We ran r²SCAN on rhombohedral Na2Br3 (space group R-3c, No. 167) and found that its atomic volume is 28.9 Å3/atom. We ran MACE-MPA-0 (machine-learned potential) on Ni6InAs (space group P4/mmm) (-0.5% biaxial strain in the (001) plane) and found that its atomic volume is 12.2 Å3/atom. When hexagonal Dy8CoGa3 (space group P6_3mc, No. 186) is calculated with GGA-PBE, the atomic volume is 25.1 Å3/atom. We ran GGA-PBE on rock-salt lead selenide (under biaxial strain of +1.6% in the (001) plane) and found that its atomic volume is 30.8 Å3/atom. In the lab, unstrained PbSe (Fm-3m) shows a volume of 28.71 Å³/atom (diffraction). When monoclinic La2ScYO6 (space group P2_1/c, No. 14) is calculated with GGA-PBEsol, the atomic volume is 14.0 Å3/atom. When trigonal Cd2BiAsS6 (space group P312, No. 149) is calculated with PET-MAD-S 1.6 (machine-learned potential), the atomic volume is 25.2 Å3/atom. We ran r²SCAN on CsRbSnFI5 (space group Imm2) and found that its atomic volume is 43.6 Å3/atom. We ran SevenNet-l3i5 (machine-learned potential) on trigonal Cs3Ta2NbO9 (space group P-3m1, No. 164) and found that its atomic volume is 14.3 Å3/atom. We ran PET-MAD-S 1.6 (machine-learned potential) on orthorhombic PdPt2S3 (space group Cmc2_1, No. 36) and found that its atomic volume is 17.7 Å3/atom. When H-lanthanum borate (space group P2_1/m, No. 11) is calculated with PBE+D3, the atomic volume is 12.9 Å3/atom. Measurements on it find a volume of 12.86 Å³/atom (diffraction). We ran r²SCAN on cubic Sr3AsBi (space group Pm-3m, No. 221) and found that its atomic volume is 40.1 Å3/atom. We ran PET-OMat-S (machine-learned potential) on orthorhombic IrNiGe (space group Pmn2_1, No. 31) and found that its atomic volume is 13.5 Å3/atom. We ran GGA-PBEsol on β-molybdenum digermanide (space group I4/mmm, No. 139) (under biaxial strain of +1% in the (001) plane) and found that its atomic volume is 15.1 Å3/atom. When unstrained MoGe2 (Pnma) is measured, the volume is 15.65 Å³/atom (diffraction). When cubic K2ScBO4 (space group F-43m, No. 216) is calculated with MS2, the atomic volume is 15.3 Å3/atom. When L12 Fe3Ga (under biaxial strain of -1.5% in the (001) plane) is calculated with MACE-MPA-0 (machine-learned potential), the atomic volume is 12.2 Å3/atom. When unstrained Fe3Ga (Pm-3m) is measured, the volume is 12.67 Å³/atom (diffraction). When trigonal CoAl2 (space group P-3m1, No. 164) is calculated with EAM (force field) (remark: doubtful: it relaxed to a cell whose proportions differ from the given one's by over 8%), the atomic volume is 14.6 Å3/atom.